Simulation summary

DFT-PBEsol gives the (11$\bar{2}$0) surface plane of HfNbCN (P$\bar{6}$m2) (7.4 Å film) an electronic DOS in a window of about ±0.2 eV centered on the Fermi energy of 0.303 states/eV per atom.
DFT-r2SCAN predicts that the (010) surface plane of Na$_2$CuO$_2$ (Immm) (6.8 Å film) has an electronic DOS in a window of about ±0.2 eV centered on the Fermi energy of 0.141 states/eV per atom, a degree of spin polarisation around E$_F$ of 99.39 % and a maximum atom-resolved spin moment of 0.584 μB.
DFT-PBEsol gives the (110) surface plane of HfZrN$_2$ (P4/mmm) (9.1 Å film) an electronic DOS in a window of about ±0.2 eV centered on the Fermi energy of 0.438 states/eV per atom.
vdW-DF-C09 predicts that the (100) surface plane of ZrMoTe$_8$ (P422) (19.4 Å film) has an electronic DOS in a window of about ±0.2 eV centered on the Fermi energy of 0.559 states/eV per atom.
LDA (VWN) gives a two-dimensional crystal of TiSnSe$_4$ (P2/m) (1 layer) an electronic DOS in a window of about ±0.2 eV centered on the Fermi energy of 0.217 states/eV per atom.
DFT-PBEsol gives BaMn2Sb2 (I4/mmm) (remark: not the ground state) an electronic DOS in a window of about ±0.2 eV centered on the Fermi energy of 0.900 states/eV per atom, a degree of spin polarisation around E$_F$ of -35.82 % and a maximum atom-resolved spin moment of 3.248 μB. As measured, BaMn2Sb2 (I4/mmm) has an ordered moment of 3.83 μB (tetragonal ThCr2Si2-type, single crystal, for Mn, 6 K, single-crystal neutron diffraction).
optB88-vdW predicts that a two-dimensional crystal of PtSeTe (P3m1) (3 layers) has an electronic DOS in a window of about ±0.2 eV centered on the Fermi energy of 0.277 states/eV per atom.
DFT-PBE gives the (111) surface plane of L12 AlFe$_3$ (4.2 Å film) an electronic DOS in a window of about ±0.2 eV centered on the Fermi energy of 1.105 states/eV per atom, a degree of spin polarisation around E$_F$ of -57.78 % and a maximum atom-resolved spin moment of 2.423 μB.